Simulation summary

DFT-r2SCAN predicts that perovskite ScVO3 (uniaxial strain ε = +1% along [010]) has a net magnetic moment of 0.40 μB/atom. DFT-r2SCAN gives Fe3Si (triiron silicide) (No. 225) (uniaxial strain ε = -1.5% along [111]) (remark: doubtful) an energy relative to the unstrained cell of 2.298 meV/atom and a uniaxial stress, positive in tension of -4.772 GPa. In the lab, Cu2ZnGeSe4 (I-4) shows a band gap of 1.38 eV (powder, diffuse reflectance). GW (G₀W₀@r2SCAN) gives Cu2ZnGeSe4 (CZGeSe) (No. 31) a calculated smallest direct gap of 0.617 eV. DFT-HSE06 predicts that Al4 C5 Nb1 (No. 87) has a density of states within about 0.2 eV of the Fermi level of 0.414 states/eV per atom.